First-principles data

YSn3 in Amm2
functional: r2SCAN
E_f: -0.36 eV/atom
measured: YSn3 (Pm-3m): formation enthalpy = -209.2 kJ/mol (calorimetry)

Zn2SeS in P-4m2
functional: r2SCAN
E_f: -0.91 eV/atom

La3Cu28SiO48 in P1
functional: r2SCAN+U
E_f: -0.90 eV/atom

Ag2HgSiSe4 in I-42m
functional: r2SCAN+rVV10
E_f: -0.29 eV/atom